First-principles data

| crystal | symmetry | case | experimental value | theory | remark | result |
|---|---|---|---|---|---|---|
| palladium telluride PdTe5 | P2/m | sheared by +5.4% between the [100] and [010] axes | - | r²SCAN+SOC | - | average DOS within approximately ±0.2 eV of the Fermi level 0.364 states/eV per atom; E_strain 6.056 meV atom⁻¹; shear stress τ 1.290 GPa |
| MgTiTeO6 | P312 | - | - | HSE06 | - | calculated E_gap 4.06 eV |
| ordered In0.2Al0.8P0.2As0.8 | R3m | - | - | OFR2 | - | mean atomic volume 23.2 Å^3/atom |
| NaInO2 | R3m | - | NaInO2 (R-3m): band gap 3.85 eV (powder, diffuse reflectance) | r²SCAN0 | - | calculated E_gap 4.54 eV |
| Ba3Rh6Zn2Cd | C2/m | - | - | HSE06 | - | E_f -0.36 eV per atom |
| In2PdNi | P4/mmm | - | - | r²SCAN | - | lowest zone-center optical phonon frequency (negative if imaginary) 51.39 cm^-1 |
| ordered Ga2Te2.5Se0.5 | Cm | - | - | r²SCAN+D3(BJ) | - | mean atomic volume 30.7 Å^3/atom |
| sodium calcium lutetium hydride NaCaLuH6 | P-6 | ε_biax = -0.5% in the (0001) plane | - | HSE06+BSE | doubtful | lowest direct exciton binding energy 0.491 eV; lowest bright exciton energy 4.244 eV; 589 nm refractive index with excitonic contributions included 2.344 |
| TiSn3Te4S4 | P2/m | - | - | LDA | - | mean atomic volume 24.8 Å^3/atom |
| ordered Cd0.25Zn0.75S0.5Se0.5 | Amm2 | - | - | r²SCAN | - | lowest zone-center optical phonon frequency (negative if imaginary) 42.71 cm^-1; average lattice thermal conductivity at 300 K 8.188 W/mK; orientation-averaged phonon thermal conductivity at 300 K for isotopically pure material 8.452 W/mK |
| monoclinic Cu2SiS3 | Cc | - | band gap 2.56 eV (powder) | HSE06 | - | calculated direct gap E_g,dir 2.520 eV |
| zirconium tantalum niobium nitride ZrTaNb2N4 | P3m1 | - | - | PBEsol | - | E_f -1.44 eV per atom |
| Be3Zn3S5Se | P3m1 | - | - | PBEsol | without LO-TO splitting | maximum zone-center phonon frequency (no LO-TO splitting) 621 cm^-1 |
| tantalum tungsten molybdenum silicide TaWMoSi6 | Fmm2 | - | - | PBEsol | - | E_f -0.51 eV per atom |
| intermetallic Pt6CdAg3 | Pm | ε_biax = +0.75% in the (010) plane | - | LDA | - | average DOS within approximately ±0.2 eV of the Fermi level 0.652 states/eV per atom |
| CaSnO3 | R-3 | - | band gap 4.4 eV (powder, optical absorption) | CAM-B3LYP | - | calculated E_gap 7.97 eV |
| Sc2Se2Te | R3m | - | - | rVV10 | - | harmonic average of the effective mass of holes over crystal directions 0.413 m_0; G_H 20.53 GPa; Hill Young's modulus E_H 51.65 GPa; C11 88.29 GPa; C12 23.64 GPa |
| intermetallic Sc2RuFe | P4/mmm | - | - | PET-OMat-S (machine-learned potential) | - | lowest zone-center optical phonon frequency (negative if imaginary) 136.6 cm^-1 |
| B4Se4Cl3F | Amm2 | - | - | r²SCAN+D3(BJ) | - | E_f -0.76 eV per atom |
| intermetallic Rh2Co3Ni | C2/m | +1% uniaxial strain parallel to [001] | - | PBEsol | without LO-TO splitting | maximum zone-center phonon frequency (no LO-TO splitting) 277 cm^-1 |
| HfMoSe2Te2 | P-6m2 | - | - | rVV10 | without LO-TO splitting | maximum zone-center phonon frequency (no LO-TO splitting) 297 cm^-1 |
| calcium indium tin oxide CaIn2SnO6 | R3 | ε_biax = +1.5% in the (10-10) plane | - | LDA | - | mean atomic volume 13.0 Å^3/atom |
| ordered AlP0.2As0.2Sb0.6 | R3m | - | - | PBEsol | - | calculated E_gap 0.34 eV |
| ordered Ga0.5Al0.5P0.75As0.25 | Fmm2 | - | - | r²SCAN | - | mean high-frequency relative permittivity 8.653; isotropically averaged refractive index n(λ → ∞) 2.942 |